Computed values

We ran optPBE-vdW on a (100) slab of Ta3Mo in Pmma, No. 51 (t_film = 4.6 Å) and found that its density of states within about 0.2 eV of the Fermi level is 1.267 states/eV per atom.

We ran r2SCAN+rVV10 on a substitutional Fe impurity at the Ni site (Fe_{Ni}) (site 3 of 4) in Sc2Ni9Ga in P4/mmm, No. 123 (substituted fraction x = 1/36) and found that its density of states within about 0.4 eV of the Fermi level is 0.597 states/eV per atom, its spin polarisation near the Fermi level is -54.55 %, its net spin moment of the cell is 10.68 μB and its largest spin moment on one atom is 3.024 μB.

We ran PBEsol+DMFT on a substitutional P impurity at the As site (P_{As}) in BaNbNiAs2 in I-4m2, No. 119 (substituted fraction x = 1/10) and found that its largest lasting moment of a d shell in the paramagnet is 0.271 μB and its largest instantaneous moment of a d shell is 1.762 μB.

We ran PBEsol+DMFT on a (110) slab of Ir4Co in I4/m, No. 87 (t_film = 12.6 Å) and found that its largest lasting moment of a d shell in the paramagnet is 0.622 μB, its largest instantaneous moment of a d shell is 1.598 μB and its mass enhancement of the quasiparticles is 1.312.

We ran r2SCAN meta-GGA on Br substituting for Se in BaYAgS2Se in Cmcm (1 in 6) and found that its lattice constant a is 4.130 Å, its lattice constant b is 14.15 Å, its lattice constant c is 10.65 Å, its mean distance from the doped site to its 6 nearest neighbours is 3.053 Å and its change in volume per atom is 0.733 %.

When a (10-10) surface slab of NaSrBi (roughly 7 angstroms thick, using the ordered phase's crystallographic axes, outermost strontium atoms replaced by barium) is calculated with HSE06 hybrid DFT, the electron affinity is 2.24 eV.

We ran r2SCAN meta-GGA on a neutral vacant S site (Va_{S}) (site 2 of 4) in ScBiS2 in P1, No. 1 (32 atoms/cell) and found that its theoretical gap between filled and empty levels is 0.000 eV.

We ran r2SCAN meta-GGA on Ru2Ir3Zn in P4/mmm, No. 123 and found that its lattice constant a is 2.711 Å, its lattice constant c is 11.32 Å, its density is 16.84 g/cm³, its mean distance to the nearest neighbour is 2.658 Å and its shortest distance between two atoms is 2.631 Å.

When a (010) slab of Hg3STe2 in Cmc21, No. 36 (t_film = 11.5 Å) is calculated with DFT-LDA, the electron affinity is 4.94 eV.

When Al substituting for Ge in K2MnGeF6 in R-3 (1 in 4) is calculated with r2SCAN meta-GGA (remark: doubtful), the substitution energy is -3.21 eV.

We ran r2SCAN meta-GGA on Mg2Ge2SeS2Te3 in Cm, No. 8 and found that its energy of formation is -0.42 eV/atom.

We ran r2SCAN+SOC on a neutral vacant C site (Va_{C}) (next to 6 Ti) in Ti6VMoC4 in R3m, No. 160 (24-atom supercell, referenced to the pure elements) (remark: doubtful: it includes the strain energy of another functional's geometry) and found that its defect formation energy is 2.87 eV.

When AgGaTe2 in P21/c is calculated with r2SCAN meta-GGA, the volume is 30.1 Å³/atom. In experiments on AgGaTe2 (I-42d), the volume is 29.51 Å³/atom (diffraction).

We ran r2SCAN+rVV10 on a (100) slab of lutetium scandium oxide in Pnma, No. 62 (t_film = 5.6 Å) and found that its electron affinity is 2.72 eV.

We ran r2SCAN meta-GGA on CrCo in Pmma, No. 51 and found that its density of states within about 0.2 eV of the Fermi level is 1.039 states/eV per atom and its mean Fermi velocity is 3.143 10⁵ m/s.

We ran DFT (PBEsol) on a neutral Hf vacancy in HfIr3B4 in P-3 (48-atom cell) and found that its density of states within about 0.4 eV of the Fermi level is 0.190 states/eV per atom.

When Fe2Ir3Zn in P4/mmm, No. 123 is calculated with MVS, the density of states within about 0.2 eV of the Fermi level is 0.809 states/eV per atom, the spin polarisation near the Fermi level is -24.52 % and the largest spin moment on one atom is 3.088 μB.

When a (010) slab of ReFeP in Pnma, No. 62 (t_film = 5.6 Å) is calculated with DFT (PBEsol), the surface energy is 3.17 J/m2.

When a substitutional Cr impurity at the Mn site (Cr_{Mn}) in MnCoO4 in C2/m, No. 12 (substituted fraction x = 1/6) is calculated with HSE06+D3(BJ), the theoretical widest gap near the Fermi level is 2.231 eV, the theoretical gap between filled and empty levels is 2.231 eV, the net spin moment of the cell is 23 μB and the largest spin moment on one atom is 2.778 μB.

We ran DFT (PBEsol) on a neutral vacant Si site (Va_{Si}) (site 1 of 7) in Sn2Ge3Si7 in Pm, No. 6 (24-atom supercell, referenced to the pure elements) (remark: doubtful) and found that its defect formation energy is 1.73 eV.

We ran OFR2 on γ-indium(II) selenide and found that its theoretical widest gap near the Fermi level is 0.589 eV and its theoretical gap between filled and empty levels is 0.589 eV. In experiments on InSe (R3m), the band gap is 1.32 eV (rhombohedral, indirect).

When a substitutional Sb impurity at the S site (Sb_{S}) (site 5 of 5) in Mg3Zn5S5Te3 in P3m1, No. 156 (substituted fraction x = 1/15) is calculated with mBEEF (remark: doubtful: the moment doesn't fit the electron count, so bands are partly filled on this k-mesh), the net spin moment of the cell is 0.750 μB and the largest spin moment on one atom is 0.161 μB.

We ran DFT (PBEsol) on a substitutional Cr impurity at the Mn site (Cr_{Mn}) in MnCoB2 in Pmc21, No. 26 (x_Cr = 25%) and found that its lattice constant a is 2.962 Å, its lattice constant b is 3.970 Å, its lattice constant c is 5.305 Å, its mean distance from the doped site to its 7 nearest neighbours is 2.144 Å and its change in volume per atom is -0.187 %.

We ran HSE06 hybrid DFT on Mg substituting for Al in In2Ga3AlSb6 in Pm (1 in 4) and found that its theoretical widest gap near the Fermi level is 0.439 eV and its theoretical gap between filled and empty levels is 0.000 eV.